DFT results

* TiPtIr2Si4 [Pm], -1.5% [001] uniaxial strain: DFT (PBEsol) mean density of states in a window of roughly ±0.2 eV centred on EF 0.422 states/eV per atom, strain energy Es 1.663 meV atom⁻¹, stress along the uniaxial loading direction (positive for tension) -2.408 GPa
* HfSTe, two-dimensional crystal: MS2 mean density of states in a window of roughly ±0.2 eV centred on EF 0.186 states/eV per atom
* TaAlN2 [P-3m1]: DFT (LDA) mean density of states in a window of roughly ±0.2 eV centred on EF 0.223 states/eV per atom, average vF 5.112 10⁵ m/s
* Ba2TiNbS6 [P-3m1]: DFT (PBE) mean density of states in a window of roughly ±0.2 eV centred on EF 0.107 states/eV per atom
* ordered Ba0.5Ca0.5NbO3 [P4/mmm]: r2SCAN+D3(BJ)-ATM mean density of states in a window of roughly ±0.2 eV centred on EF 0.240 states/eV per atom
* Ta2VSi6 [C222], +3% biaxial strain in (001), no Poisson relaxation: DFT (LDA) mean density of states in a window of roughly ±0.2 eV centred on EF 0.403 states/eV per atom
* CuRhAs [P-62m]: DFT (PBEsol) mean density of states in a window of roughly ±0.2 eV centred on EF 0.464 states/eV per atom
* Ru5Ir3Ag2 [Cmmm]: DFT (PBE) mean density of states in a window of roughly ±0.2 eV centred on EF 1.274 states/eV per atom, electron spin polarization in an energy window around EF -0.07 %, largest on-site spin moment 0.552 μB
* GeSiCSn [R3m], uniaxial ε_[0001] = +2%, ε⊥ = 0: DFT (PBEsol) mean density of states in a window of roughly ±0.2 eV centred on EF 0.064 states/eV per atom, strain energy Es 4.809 meV atom⁻¹, stress along the uniaxial loading direction (positive for tension) 4.176 GPa
* TaVZr2Si4 [Pmmm], at 2.5 GPa: DFT (PBE) mean density of states in a window of roughly ±0.2 eV centred on EF 0.473 states/eV per atom
* V2S5 [I4/mmm]: LAK mean density of states in a window of roughly ±0.2 eV centred on EF 0.599 states/eV per atom
* YRu3Si2 [P6/mmm], with the lattice vectors of YRu3Al2: revPBE mean density of states in a window of roughly ±0.2 eV centred on EF 0.982 states/eV per atom, electron spin polarization in an energy window around EF -1.97 %, largest on-site spin moment 0.084 μB
* NiSi [Pmmn], +2.4% [010] uniaxial strain: DFT (LDA) mean density of states in a window of roughly ±0.2 eV centred on EF 0.269 states/eV per atom, average vF 5.704 10⁵ m/s
* LaScMn2O6 [P-3m1], with the lattice vectors of LuScMn2O6: DFT (PBE) mean density of states in a window of roughly ±0.2 eV centred on EF 0.111 states/eV per atom, electron spin polarization in an energy window around EF 24.56 %, largest on-site spin moment 3.832 μB
* BaMgBiCl [P4/nmm]: RPBE mean density of states in a window of roughly ±0.2 eV centred on EF 0.236 states/eV per atom
* Cu3Te2 [P4mm], +4.5% biaxial strain in the (001) plane: r2SCAN+D4 mean density of states in a window of roughly ±0.2 eV centred on EF 0.458 states/eV per atom
* GeIn2Te4, two-dimensional crystal, strained +1.5% along both in-plane axes: WC mean density of states in a window of roughly ±0.2 eV centred on EF 0.220 states/eV per atom
* VWC [Pmn21]: DFT (PBEsol) mean density of states in a window of roughly ±0.2 eV centred on EF 0.515 states/eV per atom
* Hf3S2Se3Te [P3m1]: rev-vdW-DF2 (remark: doubtful) mean density of states in a window of roughly ±0.2 eV centred on EF 0.137 states/eV per atom
* ordered RuCl0.5Br2.5 [Amm2], -1% [100] uniaxial strain: DFT (PBE) mean density of states in a window of roughly ±0.2 eV centred on EF 0.712 states/eV per atom
* La2Co3 [Cmce], +2.4% [001] uniaxial strain: r2SCAN+rVV10 mean density of states in a window of roughly ±0.2 eV centred on EF 0.877 states/eV per atom, electron spin polarization in an energy window around EF -29.49 %, largest on-site spin moment 1.301 μB; vs experimental value: unstrained La2Co3 (Cmce): ordered moment 0.35 μB (powder, for Co, neutron diffraction)
* AlB2-type ZrB2 [P6/mmm]: DFT (LDA) mean density of states in a window of roughly ±0.2 eV centred on EF 0.096 states/eV per atom
* Cu3AsSe3S [R3m], with the lattice vectors of Cu3TaSe3S: revPBE mean density of states in a window of roughly ±0.2 eV centred on EF 0.648 states/eV per atom
* TaWMo3P5 [P3m1]: DFT (PBEsol) mean density of states in a window of roughly ±0.2 eV centred on EF 0.393 states/eV per atom